Computed values

orthorhombic Ge1 S1 Se3 in Pmmn was studied in r2SCAN+rVV10, where its cell volume per atom equals 24.4 A^3/atom.

monoclinic Si3 V2 Zn1 in C2 was studied in r²SCAN, where its net magnetic moment μ equals 0.01 μB/atom.

Within r2SCAN+rVV10, monoclinic Bi4 Ge1 Hg2 in Pm is found to have a ΔE$_{f}$ of 0.05 eV/atom.

HfFe2Pd5 in I4/mmm was studied in r²SCAN, where its net magnetic moment μ equals 0.92 μB/atom.

Within r²SCAN, the (011) surface of BaFe2S4 in Cccm is found to have an ionisation energy of 5.70 eV.

rhombohedral La4 Rh3 Se1 in R$\bar{3}$m was studied in r²SCAN, where its net magnetic moment μ equals 0.00 μB/atom.

Within r²SCAN, NaCaSb in P4/nmm is found to have a modulus of rigidity of 25 GPa and an elastic modulus of 60 GPa.

orthorhombic Fe1 O3 in I222 was studied in r2SCAN+U, where its net magnetic moment μ equals 0.00 μB/atom.

Within r²SCAN, the (1-11) surface of Rb4KBaMg8Ga8(NO)F48·2H2O in P1 (remark: perhaps lowered by a distortion) is found to have a γ$_{surf}$ of 0.53 J m-2.

Heusler Co$_{2}$TiSn (221) was studied in r²SCAN, where its electron work function equals 3.82 eV.

Fe2P-type Mn2P in P-62m was studied in r²SCAN, where its cell volume per atom equals 12.4 A^3/atom. Experiment gives it a volume of 12.26 Å³/atom (diffraction).

Within B3LYP, Ir2WO6 in P321 is found to have a cell volume per atom of 11.0 A^3/atom.